Computed values

* MgNb₂O₄ (Pnnm), temperature: 300: Boltzmann equation in PET-MAD, on a structure that the potential relaxed and DFT didn't directionally averaged lattice contribution to the thermal conductivity at 300 K (MLFF + BTE) 27.65 W/(m K), lattice thermal conductivity along the most conductive direction at 300 K from the Boltzmann transport equation with a machine-learned potential 41.70 W/(m K), lattice thermal conductivity along the least conductive direction at 300 K (BTE, machine-learned potential) 9.45 W/(m K), MLIP-based Boltzmann-transport lattice thermal conductivity anisotropy (highest/lowest direction) at 300 K 4.41, isotropic average of κ_l at 300 K in the absence of isotopic disorder (MLFF-based Boltzmann transport calculation) 28.10 W/(m K), average phonon linewidth-to-frequency ratio at 300 K from the Boltzmann transport equation with a machine-learned interatomic potential 0.6 %
* WFeSi (F4̄3m), temperature: 300: Boltzmann equation in PET-MAD, on a structure that the potential relaxed and DFT didn't directionally averaged lattice contribution to the thermal conductivity at 300 K (MLFF + BTE) 30.30 W/(m K), lattice thermal conductivity along the most conductive direction at 300 K from the Boltzmann transport equation with a machine-learned potential 30.30 W/(m K), lattice thermal conductivity along the least conductive direction at 300 K (BTE, machine-learned potential) 30.3 W/(m K), MLIP-based Boltzmann-transport lattice thermal conductivity anisotropy (highest/lowest direction) at 300 K 1.00, isotropic average of κ_l at 300 K in the absence of isotopic disorder (MLFF-based Boltzmann transport calculation) 30.98 W/(m K), average phonon linewidth-to-frequency ratio at 300 K from the Boltzmann transport equation with a machine-learned interatomic potential 0.7 %
* Ra₂RhPaO₆ (Fm3̄m), temperature: 300: Boltzmann equation in PET-MAD (on a structure that the potential relaxed and DFT didn't) directionally averaged lattice contribution to the thermal conductivity at 300 K (MLFF + BTE) 4.80 W/(m K), lattice thermal conductivity along the most conductive direction at 300 K from the Boltzmann transport equation with a machine-learned potential 4.80 W/(m K), lattice thermal conductivity along the least conductive direction at 300 K (BTE, machine-learned potential) 4.80 W/(m K), MLIP-based Boltzmann-transport lattice thermal conductivity anisotropy (highest/lowest direction) at 300 K 1.00, isotropic average of κ_l at 300 K in the absence of isotopic disorder (MLFF-based Boltzmann transport calculation) 4.80 W/(m K), average phonon linewidth-to-frequency ratio at 300 K from the Boltzmann transport equation with a machine-learned interatomic potential 2.6 %
* LiTm₂AsS₂ (R3m), temperature: 300: Boltzmann equation in PET-OMat, on a structure that the potential relaxed and DFT didn't directionally averaged lattice contribution to the thermal conductivity at 300 K (MLFF + BTE) 4.59 W/(m K), lattice thermal conductivity along the most conductive direction at 300 K from the Boltzmann transport equation with a machine-learned potential 5.81 W/(m K), lattice thermal conductivity along the least conductive direction at 300 K (BTE, machine-learned potential) 2.15 W/(m K), MLIP-based Boltzmann-transport lattice thermal conductivity anisotropy (highest/lowest direction) at 300 K 2.70, isotropic average of κ_l at 300 K in the absence of isotopic disorder (MLFF-based Boltzmann transport calculation) 4.60 W/(m K), average phonon linewidth-to-frequency ratio at 300 K from the Boltzmann transport equation with a machine-learned interatomic potential 2.7 %
* K₃BaP₃ (Cmcm), temperature: 300: Boltzmann equation in PET-OMAD, on a structure that the potential relaxed and DFT didn't directionally averaged lattice contribution to the thermal conductivity at 300 K (MLFF + BTE) 0.65 W/(m K), lattice thermal conductivity along the most conductive direction at 300 K from the Boltzmann transport equation with a machine-learned potential 0.94 W/(m K), lattice thermal conductivity along the least conductive direction at 300 K (BTE, machine-learned potential) 0.44 W/(m K), MLIP-based Boltzmann-transport lattice thermal conductivity anisotropy (highest/lowest direction) at 300 K 2.13, isotropic average of κ_l at 300 K in the absence of isotopic disorder (MLFF-based Boltzmann transport calculation) 0.65 W/(m K), average phonon linewidth-to-frequency ratio at 300 K from the Boltzmann transport equation with a machine-learned interatomic potential 6.6 %
* cobalt sulfarsenide (Pmn2₁), temperature: 300: Boltzmann equation in PET-OMat, on a structure that the potential relaxed and DFT didn't directionally averaged lattice contribution to the thermal conductivity at 300 K (MLFF + BTE) 26.16 W/(m K), lattice thermal conductivity along the most conductive direction at 300 K from the Boltzmann transport equation with a machine-learned potential 27.61 W/(m K), lattice thermal conductivity along the least conductive direction at 300 K (BTE, machine-learned potential) 24.94 W/(m K), MLIP-based Boltzmann-transport lattice thermal conductivity anisotropy (highest/lowest direction) at 300 K 1.11, isotropic average of κ_l at 300 K in the absence of isotopic disorder (MLFF-based Boltzmann transport calculation) 26.27 W/(m K), average phonon linewidth-to-frequency ratio at 300 K from the Boltzmann transport equation with a machine-learned interatomic potential 0.3 %
* PbPoO₃ (P4₁), temperature: 300: Boltzmann equation in PET-MAD, on a structure that the potential relaxed and DFT didn't directionally averaged lattice contribution to the thermal conductivity at 300 K (MLFF + BTE) 0.97 W/(m K), lattice thermal conductivity along the most conductive direction at 300 K from the Boltzmann transport equation with a machine-learned potential 1.06 W/(m K), lattice thermal conductivity along the least conductive direction at 300 K (BTE, machine-learned potential) 0.93 W/(m K), MLIP-based Boltzmann-transport lattice thermal conductivity anisotropy (highest/lowest direction) at 300 K 1.15, isotropic average of κ_l at 300 K in the absence of isotopic disorder (MLFF-based Boltzmann transport calculation) 0.97 W/(m K), average phonon linewidth-to-frequency ratio at 300 K from the Boltzmann transport equation with a machine-learned interatomic potential 6.4 %
* Be₄UO₇ (F4̄3m), temperature: 300: Boltzmann equation in PET-OMat, on a structure that the potential relaxed and DFT didn't directionally averaged lattice contribution to the thermal conductivity at 300 K (MLFF + BTE) 26.81 W/(m K), lattice thermal conductivity along the most conductive direction at 300 K from the Boltzmann transport equation with a machine-learned potential 26.81 W/(m K), lattice thermal conductivity along the least conductive direction at 300 K (BTE, machine-learned potential) 26.81 W/(m K), MLIP-based Boltzmann-transport lattice thermal conductivity anisotropy (highest/lowest direction) at 300 K 1.00, isotropic average of κ_l at 300 K in the absence of isotopic disorder (MLFF-based Boltzmann transport calculation) 26.87 W/(m K), average phonon linewidth-to-frequency ratio at 300 K from the Boltzmann transport equation with a machine-learned interatomic potential 0.7 %
* K₃Na₃As₂ (P3̄m1), temperature: 300: Boltzmann equation in PET-MAD, on a structure that the potential relaxed and DFT didn't directionally averaged lattice contribution to the thermal conductivity at 300 K (MLFF + BTE) 0.84 W/(m K), lattice thermal conductivity along the most conductive direction at 300 K from the Boltzmann transport equation with a machine-learned potential 0.90 W/(m K), lattice thermal conductivity along the least conductive direction at 300 K (BTE, machine-learned potential) 0.72 W/(m K), MLIP-based Boltzmann-transport lattice thermal conductivity anisotropy (highest/lowest direction) at 300 K 1.25, isotropic average of κ_l at 300 K in the absence of isotopic disorder (MLFF-based Boltzmann transport calculation) 0.84 W/(m K), average phonon linewidth-to-frequency ratio at 300 K from the Boltzmann transport equation with a machine-learned interatomic potential 5.1 %
* BaGa₂Te₄ (Cccm), temperature: 300: Boltzmann equation in PET-MAD, on a structure that the potential relaxed and DFT didn't directionally averaged lattice contribution to the thermal conductivity at 300 K (MLFF + BTE) 1.57 W/(m K), lattice thermal conductivity along the most conductive direction at 300 K from the Boltzmann transport equation with a machine-learned potential 2.31 W/(m K), lattice thermal conductivity along the least conductive direction at 300 K (BTE, machine-learned potential) 1.11 W/(m K), MLIP-based Boltzmann-transport lattice thermal conductivity anisotropy (highest/lowest direction) at 300 K 2.08, isotropic average of κ_l at 300 K in the absence of isotopic disorder (MLFF-based Boltzmann transport calculation) 1.59 W/(m K), average phonon linewidth-to-frequency ratio at 300 K from the Boltzmann transport equation with a machine-learned interatomic potential 1.5 %
* TiFeOsSi (P3m1), temperature: 300: Boltzmann equation in PET-OMat (on a structure that the potential relaxed and DFT didn't) directionally averaged lattice contribution to the thermal conductivity at 300 K (MLFF + BTE) 12.96 W/(m K)
* Li₃Y₂Co₉O₁₈ (C2/m), temperature: 300: Boltzmann equation in PET-MAD, on a structure that the potential relaxed and DFT didn't directionally averaged lattice contribution to the thermal conductivity at 300 K (MLFF + BTE) 17.01 W/(m K), lattice thermal conductivity along the most conductive direction at 300 K from the Boltzmann transport equation with a machine-learned potential 25.68 W/(m K), lattice thermal conductivity along the least conductive direction at 300 K (BTE, machine-learned potential) 5.46 W/(m K), MLIP-based Boltzmann-transport lattice thermal conductivity anisotropy (highest/lowest direction) at 300 K 4.70, isotropic average of κ_l at 300 K in the absence of isotopic disorder (MLFF-based Boltzmann transport calculation) 17.18 W/(m K), average phonon linewidth-to-frequency ratio at 300 K from the Boltzmann transport equation with a machine-learned interatomic potential 1.0 %
* chalcopyrite copper aluminum ditelluride, temperature: 300: Boltzmann equation in PET-OMAD (on a structure that the potential relaxed and DFT didn't) directionally averaged lattice contribution to the thermal conductivity at 300 K (MLFF + BTE) 9.30 W/(m K), lattice thermal conductivity along the most conductive direction at 300 K from the Boltzmann transport equation with a machine-learned potential 9.30 W/(m K), lattice thermal conductivity along the least conductive direction at 300 K (BTE, machine-learned potential) 9.30 W/(m K), MLIP-based Boltzmann-transport lattice thermal conductivity anisotropy (highest/lowest direction) at 300 K 1.00, isotropic average of κ_l at 300 K in the absence of isotopic disorder (MLFF-based Boltzmann transport calculation) 9.50 W/(m K), average phonon linewidth-to-frequency ratio at 300 K from the Boltzmann transport equation with a machine-learned interatomic potential 1.5 %; vs lab value: thermal conductivity = 5.6 W/(m K) (300 K, less the electrons' part)
* La2AuPaO6 (P63/mmc), temperature: 300: Boltzmann equation in PET-MAD, on a structure that the potential relaxed and DFT didn't directionally averaged lattice contribution to the thermal conductivity at 300 K (MLFF + BTE) 6.45 W/(m K), lattice thermal conductivity along the most conductive direction at 300 K from the Boltzmann transport equation with a machine-learned potential 8.55 W/(m K), lattice thermal conductivity along the least conductive direction at 300 K (BTE, machine-learned potential) 5.41 W/(m K), MLIP-based Boltzmann-transport lattice thermal conductivity anisotropy (highest/lowest direction) at 300 K 1.58, isotropic average of κ_l at 300 K in the absence of isotopic disorder (MLFF-based Boltzmann transport calculation) 6.49 W/(m K), average phonon linewidth-to-frequency ratio at 300 K from the Boltzmann transport equation with a machine-learned interatomic potential 2.6 %
* scandium tantalate (I4₁md), temperature: 300: Boltzmann equation in PET-MAD, on a structure that the potential relaxed and DFT didn't directionally averaged lattice contribution to the thermal conductivity at 300 K (MLFF + BTE) 8.21 W/(m K), lattice thermal conductivity along the most conductive direction at 300 K from the Boltzmann transport equation with a machine-learned potential 10.73 W/(m K), lattice thermal conductivity along the least conductive direction at 300 K (BTE, machine-learned potential) 6.95 W/(m K), MLIP-based Boltzmann-transport lattice thermal conductivity anisotropy (highest/lowest direction) at 300 K 1.54, isotropic average of κ_l at 300 K in the absence of isotopic disorder (MLFF-based Boltzmann transport calculation) 8.21 W/(m K), average phonon linewidth-to-frequency ratio at 300 K from the Boltzmann transport equation with a machine-learned interatomic potential 2.2 %
* ZrSn₂O₆ (Pnnm), temperature: 300, grain: 20: Boltzmann equation in PET-MAD, on a structure that the potential relaxed and DFT didn't directionally averaged lattice contribution to the thermal conductivity at 300 K (MLFF + BTE) 26.18 W/(m K), lattice thermal conductivity along the most conductive direction at 300 K from the Boltzmann transport equation with a machine-learned potential 32.41 W/(m K), lattice thermal conductivity along the least conductive direction at 300 K (BTE, machine-learned potential) 20.93 W/(m K), MLIP-based Boltzmann-transport lattice thermal conductivity anisotropy (highest/lowest direction) at 300 K 1.55, isotropic average of κ_l at 300 K in the absence of isotopic disorder (MLFF-based Boltzmann transport calculation) 27.05 W/(m K), average phonon linewidth-to-frequency ratio at 300 K from the Boltzmann transport equation with a machine-learned interatomic potential 1.1 %